At the hybrid DFT (HSE06) level, cobalt replacing silicon (site 6 of 9) in C1 Si9 Sn2 in P3m1 (1 of 27 replaced) shows a substitution energy of 2.3 eV.
At the mBEEF level, Al2 C1 Ta3 in P4₁32 shows a formation energy of -0.5 eV per atom.
At the hybrid DFT (HSE06) level, the (1 1 0) Cu1 Fe4 Hf5 surface in P4/mmm (8.7 Å slab) (remark: doubtful: it includes the strain energy of another functional's geometry) shows a surface energy of 1.6 J/m².
At the DFT (r2SCAN) level, neutral antisite actinium on the cesium sublattice in Ac1 Cs1 S2 in R3m (28-atom supercell) (remark: doubtful: the moment doesn't fit the electron count, so bands are partly filled on this k-mesh) shows a net spin moment of the cell of 1.25 μB and a largest spin moment on one atom of 0.283 μB.
At the DFT (r2SCAN) level, a neutral barium-site vacancy in Ba2 H6 Ru1 in Fm3̄m (36-atom supercell) (remark: doubtful: the result may have an error that comes from the set-up or the analysis) shows a largest spin moment on one atom of 0.310 μB.
According to DFT (PBEsol), Pt1 Rh1 W1 in Imm2 has a density of states within about 0.2 eV of the Fermi level of 0.583 states/eV per atom and a mean Fermi velocity of 5.756 10⁵ m/s.
According to hybrid DFT (HSE06), the (0 0 1) Ca8 Mg2 Rh1 surface in C2/m (13.4 Å slab) has a work function of 2.9 eV.
According to DFT-LDA, As1 B4 P2 Sb1 in R3m has a mean electron effective mass of 0.31 electron masses.
At the DFT (r2SCAN) level, the (112̄0) Au1 Ga3 Sc2 surface in P3m1 (8.6 Å slab) shows a work function of 4.3 eV.
According to vdW-DF3-opt1, Be1 Cd1 P4 Sn2 in I4̄ has a volume of 22 Å³ per atom.
At the HISS level, iron replacing nickel in Ni1 Ru2 Sc3 in P4/mmm (1 of 4 replaced) shows a density of states within about 0.4 eV of the Fermi level of 0.364 states/eV per atom, a spin polarisation near the Fermi level of -3.52 %, a net spin moment of the cell of 2.326 μB and a largest spin moment on one atom of 3.134 μB.
At the MACE-MPA-0 (machine-learned potential) level, the (110) surface of La2O in P4/mmm (12.8 Å film) shows a surface energy of 0.8 J/m².
At the MACE-MPA-0 (machine-learned potential) level, the (112̄0) layered hexagonal MgMoN₂ surface (7.2 Å slab) shows a surface energy of 2.1 J/m².
According to hybrid DFT (HSE06), Ga2 Ge1 Na2 S6 in Fdd2 has a lattice constant a of 12.56 Å, a lattice constant b of 22.75 Å and a lattice constant c of 7.413 Å. In experiments on it, a = 12.405, b = 22.73, c = 7.274 Å (single crystal, 293 K, single-crystal X-ray diffraction, on the paper's own axes).
According to hybrid DFT (HSE06), the (112̄0) N1 V2 Zn1 surface in R3̄m (4.3 Å slab) has a work function of 3.8 eV.
At the r²SCAN+rVV10 level, the (110) surface of RuFeP4 in P2/m (12.2 Å film) shows a work function of 5.1 eV.
At the MACE-MPA-0+D3(BJ) (machine-learned potential) level, Br substituting for S in MgHgS2 in I-42d (1 in 16) shows a substitution energy of -0.4 eV.
At the DFT (PBEsol) level, neutral antisite rhodium on the gallium sublattice in Ga2 La3 Rh4 in C2/m (27-atom supercell, elemental reference states) shows a formation energy of 1.1 eV.
According to SOGGA, a (0001) film of Mn2Ga2Si (about 10 Å thick (on the ordered crystal's own axes), with In for the outermost Ga) has a density of states within about 0.2 eV of the Fermi level of 0.740 states/eV per atom, a spin polarisation near the Fermi level of 29.21 % and a largest spin moment on one atom of 1.968 μB.
At the DFT (PBEsol) level, Ti3Sn2N5 in C2/m shows a lattice constant a of 11.62 Å, a lattice constant b of 3.073 Å, a lattice constant c of 7.736 Å, a density of 6.299 g/cm³, a mean distance to the nearest neighbour of 2.039 Å and a β of the conventional cell of 120.6 °.
At the DFT-LDA level, the (1 0 1) In1 Sc3 Zn2 surface in P4/mmm (9.5 Å slab) (remark: doubtful: it includes the strain energy of another functional's geometry) shows a surface energy of 1.7 J/m².
According to SevenNet-0+D3(BJ) (machine-learned potential), In3Al2P3Sb2 in Imm2 has a volume of 27 Å³ per atom.
According to r²SCAN+SOC, neutral copper in an interstitial position in In2 S4 Sc1 in Imma (28-atom supercell) has a density of states within about 0.4 eV of the Fermi level of 0.272 states/eV per atom.
At the rev-vdW-DF2 level, a neutral H interstitial in Au8Cu3 in C2/m (33-atom cell, Cu-rich) (remark: doubtful: it includes the strain energy of another functional's geometry) shows a formation energy of 0.7 eV.